Simulation summary

Experimentally, Li2CN2 (I4/mmm) has a volume of 11.78 Å³/atom (diffraction). Calculations on dilithium cyanamide (I4/mmm) with PBEsol yield a volume of 11.7 Å3/atom. Calculations on TiNbP2 (P-3m1) with PBEsol yield a volume of 15.3 Å3/atom. Calculations on Nb7Cr (Cmmm) with optB88-vdW yield a volume of 17.2 Å3/atom. With r2SCAN, we obtain for CaRuCoAs2 (I-4m2) a volume of 17.7 Å3/atom. Calculations on Ca2MgS3 (P-3m1) with PET-OMAD-S (machine-learned potential) yield a volume of 20.6 Å3/atom. With vdW-DF3-opt1, we obtain for La2CuAgPt4Zn4 (P2/m) a volume of 17.7 Å3/atom. With SevenNet-l3i5 (machine-learned potential), we obtain for SrZrAs2O8 (C2/m) a volume of 15.8 Å3/atom. With r2SCAN, we obtain for LuNi4Au (F-43m) a volume of 13.4 Å3/atom. Measurements on unstrained Ta2Ni (I4/mcm) find a volume of 15.55 Å³/atom (diffraction). Calculations on CuAl2-type Ta2Ni (-2% biaxial strain in the (100) plane) with r2SCAN yield a volume of 15.1 Å3/atom. Experiment gives VSe (P63/mmc) a volume of 16.59 Å³/atom (diffraction). Calculations on vanadium(II) selenide (Pnma) with PBEsol yield a volume of 15.2 Å3/atom. With r2SCAN, we obtain for Rb4H2ClBr (P2/m) (at 6 GPa) a volume of 25.3 Å3/atom. With SevenNet-0 (machine-learned potential), we obtain for CaNi2P4 (I4/mmm) a volume of 16.8 Å3/atom. With mBEEF, we obtain for Pb2TiZrO6 (P4mm) (remark: doubtful: it relaxed to a cell whose proportions differ from the given one's by over 8%) a volume of 14.4 Å3/atom. Calculations on HfTiMnNi (P4mm) with HSE03 yield a volume of 14.5 Å3/atom. Experiment gives SiO2 (P3221) a volume of 12.56 Å³/atom (diffraction). Calculations on silicon(IV) oxide (I-42d) with r2SCAN+D3(BJ) yield a volume of 14.5 Å3/atom. Calculations on Pt4S5Te3 (P3m1) with rVV10 yield a volume of 22.7 Å3/atom. Calculations on Cs2SCl4IBr (I4mm) with MACE-MPA-0 (machine-learned potential) yield a volume of 37.2 Å3/atom. Experiment gives TiO2 (P42/mnm) a volume of 10.41 Å³/atom (diffraction). Calculations on titanium(IV) oxide-II with rev-vdW-DF2 yield a volume of 10.4 Å3/atom. With r2SCAN, we obtain for Ga4Al2Sb5As (C222) a volume of 22.7 Å3/atom. Calculations on TiGaSb (P4/nmm) with r2SCAN yield a volume of 19.3 Å3/atom. Calculations on Ga2AlAs3 (P3m1) (+2.4% biaxial strain in the (0001) plane) with HSE06 yield a volume of 23.9 Å3/atom. With r2SCAN, we obtain for Al5N2P3 (Imm2) a volume of 15.8 Å3/atom. Calculations on Y4GaN5 (C2/m) with PBEsol yield a volume of 13.5 Å3/atom. Calculations on Mg2Hf2AsP3 (Pm) with PET-OMat-S (machine-learned potential) yield a volume of 19.3 Å3/atom. Calculations on LiYTe2 (I4_1/amd) with HSEsol+SOC yield a volume of 27.9 Å3/atom. With r2SCAN, we obtain for Si3C2Ge (I-4m2) (-3% biaxial strain in the (100) plane) a volume of 12.8 Å3/atom. With r2SCAN+SOC, we obtain for MgPb3SnS5 (R3m) (-1.2% uniaxial strain along [0001]) a volume of 24.2 Å3/atom. With rVV10, we obtain for AgNCO (Cmcm) (+1.6% biaxial strain in the (010) plane) a volume of 15.6 Å3/atom. Calculations on Sc2Ag4Cu2B (I4/mmm) with r2SCAN+SOC yield a volume of 16.0 Å3/atom. With PBEsol, we obtain for PdV2O6 (C2/m) a volume of 14.9 Å3/atom. Calculations on ZrNb3C4 (I4/mmm) with SevenNet-l3i5 (machine-learned potential) yield a volume of 11.8 Å3/atom. Calculations on AcAg2BSe3S (P1) with PBEsol yield a volume of 21.4 Å3/atom.